forsterite (Mg2SiO4) [Pnma], electrons / HSE06+SOC / highest power factor over relaxation time (300 K): 2.7 ×10¹⁰ W/(m K² s) / highest power factor over relaxation time (600 K): 7.6 ×10¹⁰ W/(m K² s) / highest power factor over relaxation time (900 K): 14 ×10¹⁰ W/(m K² s)
CuBaF4 [Cmc21, orthorhombic] / DFT (r2SCAN) / vibrational free energy (50 K): 41 meV/atom / vibrational free energy (100 K): 38 meV/atom / vibrational free energy (200 K): 22 meV/atom / vibrational free energy (298 K): -4 meV/atom / vibrational free energy (600 K): -125 meV/atom / vibrational free energy (1000 K): -342 meV/atom
orthoferrite FeYbO3 [Pnma, orthorhombic] / r2SCAN+U / volume: 11.0 Å³/atom; vs observed: volume 11.01 Å³/atom (diffraction)
Ti3Mn2O8 [C2/m, monoclinic] / r2SCAN+U / mean phonon frequency (Mn): 173 cm-1 / mean phonon frequency (Ti): 300 cm-1 / mean phonon frequency (O): 437 cm-1
CuBi2F12 [P-1, triclinic] / r2SCAN+rVV10 / rms displacement along one axis at 0 K (Bi): 0.034 Å / rms displacement along one axis at 0 K (Cu): 0.043 Å / rms displacement along one axis at 0 K (F): 0.068 Å
Y2SrO4 [Pnma, orthorhombic] / DFT (r2SCAN) / mean linear thermal expansion (100 K): 5.4 ppm/K / mean linear thermal expansion (200 K): 8.9 ppm/K / mean linear thermal expansion (300 K): 10.3 ppm/K / mean linear thermal expansion (400 K): 10.9 ppm/K / mean linear thermal expansion (500 K): 11.3 ppm/K / mean linear thermal expansion (700 K): 11.6 ppm/K; vs observed: linear thermal expansion coefficient 10.7 10⁻⁶/K (CaFe2O4 type, orthorhombic, ceramic, 300 to 1773 K, differential dilatometer)
Cd2Si2As3P [C2], at 600 K / DFT (r2SCAN) / lattice thermal conductivity within one 100 nm grain (a): 1.6 W/(m K) / lattice thermal conductivity within one 100 nm grain (b): 1.8 W/(m K) / lattice thermal conductivity within one 100 nm grain (c): 1.8 W/(m K)
YCoSi2 [Cmcm] / DFT (r2SCAN) / mean on site force constant (Y): 122 N/m / mean on site force constant (Co): 191 N/m / mean on site force constant (Si): 148 N/m
ScBiO3 [Pnma, orthorhombic], electron carriers / HSE06+SOC / Seebeck coefficient at 600 K (doping 1e+18 per cm³): -739 μV/K / Seebeck coefficient at 600 K (doping 1e+19 per cm³): -541 μV/K / Seebeck coefficient at 600 K (doping 1e+20 per cm³): -345 μV/K / Seebeck coefficient at 600 K (doping 1e+21 per cm³): -159 μV/K
MgHgSeS [R3m], holes / r2SCAN+SOC (remark: The undoped crystal's own electrons and holes change the coefficient by 10 μV/K or more up to 10¹⁸ per cm³ at 900 K, and the second set's often at heavier doping and lower temperature too. Those values hang on the gap, and on giving electrons and holes the same relaxation time. r2SCAN usually makes a gap too narrow. HSE06 gives these bands a gap of 1.12 eV) / Seebeck coefficient at 300 K (doping 1e+18 per cm³): 456 μV/K / Seebeck coefficient at 300 K (doping 1e+19 per cm³): 267 μV/K / Seebeck coefficient at 300 K (doping 1e+20 per cm³): 125 μV/K / Seebeck coefficient at 300 K (doping 1e+21 per cm³): 52 μV/K
NaO3 [Imm2, orthorhombic] / DFT (r2SCAN) / net moment: 0.00 μB/atom
beta-V2O5 / r2SCAN+rVV10 / isochoric specific heat at 298 K: 0.681 J/(g K)